Task: estimate the MACE-MPA-0+D3(BJ) (machine-learned potential) result for AgZnAsO<sub>4</sub> (I-4) (remark: without LO-TO splitting).
Answer: highest zone-center phonon frequency 789 cm-1

Q: What does SevenNet-0 (machine-learned potential) give for HfTa<sub>3</sub>SiGe (C2)?
A: The volume is 17.2 Å³/atom.

Task: estimate the LDA result for KInSbH (R3m).
Answer: calculated smallest direct gap 0.590 eV

Q: What does HLE17 give for a film with its surfaces parallel to the (001) planes of RbNaCdO<sub>2</sub> (about 7 Å thick (on the ordered crystal's own axes), with Cs for the outermost Rb)?
A: The calculated band gap is 2.21 eV.

Task: estimate the HSEsol result for the point defect Te<sub>Si</sub> in chalcopyrite MgSiAs<sub>2</sub> (1 in 8).
Answer: calculated widest gap near the Fermi level 0.613 eV and calculated gap between filled and empty levels 0.340 eV
In experiments on undoped MgSiAs2 (I-42d), the optical gap is 1.83 eV (at an unstated temperature).

Task: estimate the r2SCAN result for Pt<sub>2</sub>Ni<sub>3</sub>Al<sub>5</sub> (P4/mmm).
Answer: density of states within about 0.2 eV of the Fermi level 0.376 states/eV per atom

Task: estimate the PBEsol result for the MgPtO<sub>3</sub>(11-20) surface (R3c) (10.3 Å film).
Answer: surface energy 1.97 J/m2

Q: What does PBEsol give for a neutral O vacancy (10-fold site) in CaPuO4 (R-3m) (24-atom cell) (remark: doubtful)?
A: The density of states within about 0.4 eV of the Fermi level is 0.613 states/eV per atom and the spin polarisation near the Fermi level is 100 %.

Task: estimate the BEEF-vdW result for the neutral point defect Ne<sub>i</sub> in Sc<sub>5</sub>Pd<sub>4</sub>Ge<sub>6</sub> (C2/m) (30-atom cell, from the pure elements) (remark: doubtful: it includes the strain energy of another functional's geometry).
Answer: formation energy 3.14 eV

Task: estimate the PBEsol result for the neutral point defect V<sub>N</sub> (site 5 of 8) in Sc<sub>3</sub>In<sub>3</sub>Ga<sub>2</sub>N<sub>8</sub> (Cm) (48-atom cell, from the pure elements).
Answer: formation energy 2.29 eV

Task: estimate the HISS result for the point defect Ir<sub>Ti</sub> in MoSi2-type Ti<sub>2</sub>Pd (1 in 18).
Answer: density of states within about 0.4 eV of the Fermi level 0.508 states/eV per atom

Q: What does r2SCAN give for Ti3Ta4VC4 (P3m1)?
A: The lattice constant a is 3.061 Å and the lattice constant c is 19.49 Å.

Task: estimate the HISS result for the point defect Ba<sub>Cs</sub> (5-fold site) in Cs<sub>3</sub>MnO<sub>3</sub> (P1) (1 in 12).
Answer: calculated widest gap near the Fermi level 2.385 eV, calculated gap between filled and empty levels 1.087 eV, net spin moment of the cell 1 μB and largest spin moment on one atom 3.369 μB

Q: What does PBEsol give for a film with its surfaces parallel to the (100) planes of CsCdAs (about 9 Å thick (on the ordered crystal's own axes), with Bi for the outermost As)?
A: The electron affinity is 2.72 eV.

Q: What does WC give for the Mg<sub>2</sub>Cd<sub>3</sub>S<sub>5</sub>(1 0 0) surface (I-4m2) (4.1 Å film)?
A: The electron affinity is 3.42 eV.

Q: What does PBEsol give for V<sub>7</sub>Co (I4/mmm)?
A: The density of states within about 0.2 eV of the Fermi level is 0.880 states/eV per atom, the shear modulus (Hill average) is 70.27 GPa, the Young's modulus (Hill average) is 189.8 GPa, the elastic constant C11 is 296.4 GPa, the elastic constant C12 is 191.5 GPa and the elastic constant C13 is 146.0 GPa.

Q: What does HSE06 give for SrMg<sub>5</sub> (P4/mmm)?
A: The density of states within about 0.4 eV of the Fermi level is 0.415 states/eV per atom.

Q: What does vdW-DF-cx give for ZnAl5 (P2/m)?
A: The calculated band gap is 0.00 eV.

Task: estimate the r2SCAN result for SrGa<sub>6</sub> (P4/mmm).
Answer: volume 20.8 Å³/atom

Task: estimate the PBEsol result for W substituting for Mn in VMnRuCo (F-43m) (1 in 8).
Answer: density of states within about 0.4 eV of the Fermi level 0.956 states/eV per atom, spin polarisation near the Fermi level 17.39 %, net spin moment of the cell 34.7 μB and largest spin moment on one atom 3.112 μB

Q: What does PET-OMAD-S (machine-learned potential) give for Mg<sub>2</sub>RuGa (P6<sub>3</sub>/mmc) (remark: without LO-TO splitting)?
A: The highest zone-center phonon frequency is 307 cm-1.

Q: What does PBEsol give for a film with its surfaces parallel to the (010) planes of Fe<sub>2</sub>C (about 10 Å thick, with Ni for the outermost Fe)?
A: The work function is 5.26 eV.

Q: What does LDA give for the Y<sub>2</sub>GeAs(0 0 1) surface (Cmcm) (7.9 Å film)?
A: The density of states within about 0.2 eV of the Fermi level is 0.524 states/eV per atom.

Task: estimate the optB88-vdW result for Ga substituting for Au in Nb3Au2 (I4/mmm) (1 in 10) (remark: doubtful: it includes the strain energy of another functional's geometry).
Answer: substitution energy 0.08 eV

Task: estimate the r2SCAN0 result for MgCd<sub>2</sub>Zn<sub>3</sub>Te<sub>6</sub> (Cm).
Answer: calculated widest gap near the Fermi level 2.913 eV and calculated gap between filled and empty levels 2.913 eV

Q: What does EV93 give for a (110) film of Hf4C3N (about 11 Å thick ({100} on the underlying cubic axes), with Ge for the outermost C)?
A: The work function is 3.83 eV.

Task: estimate the rVV10 result for a 2D sheet of SnZrO<sub>3</sub> (R-3) (3 layers).
Answer: mean electron effective mass 1.18 m_e

Q: What does PBEsol+DMFT give for the point defect Fe<sub>Pt</sub> (next to 12 Pt) in MgPt<sub>7</sub> (Fm-3m) (14.3% Fe)?
A: The largest lasting moment of a d shell in the paramagnet is 2.841 μB and the largest instantaneous moment of a d shell is 3.002 μB.

Q: What does PBEsol give for the point defect Sr<sub>Y</sub> in YAl (Pm-3m) (1 in 16) (remark: doubtful)?
A: The density of states within about 0.4 eV of the Fermi level is 0.424 states/eV per atom.

Q: What does PBEsol give for AgAl<sub>2</sub>Cu<sub>2</sub> (P4/m)?
A: The volume is 13.7 Å³/atom.

Task: estimate the PBEsol result for CsAu<sub>2</sub>P (Cmcm) (remark: doubtful).
Answer: mean electron effective mass 0.45 m_e

Task: estimate the r2SCAN result for the neutral point defect Ca<sub>Sr</sub> (site 2 of 2) in Sr<sub>3</sub>Ca<sub>4</sub>Zn (P4/mmm) (32-atom cell, from the pure elements).
Answer: formation energy -0.03 eV